DFT results

When Ag [Fm-3m] is calculated with GFN1-xTB (tight binding), the volume is 18.9 Å³ per atom. As measured, Ag (Fm-3m) has a volume of 16.87 Å³/atom (diffraction). When NbTaCN [R3m] is calculated with AM05, the density of states within about 0.2 eV of the Fermi level is 0.297 states/eV per atom and the mean Fermi velocity is 7.894 10⁵ m/s. When corundum-type In2O3 [R-3c] (+2% biaxial strain in the (0001) plane, other dimensions held) is calculated with GGA-PBEsol (remark: doubtful), the energy relative to the unstrained cell is 12.71 meV/atom. We ran SevenNet-l3i5 (machine-learned potential) on Hf2SrBaO6 [Imm2] and found that its lowest optical phonon at the zone centre (negative if imaginary) is 21.27 cm⁻¹.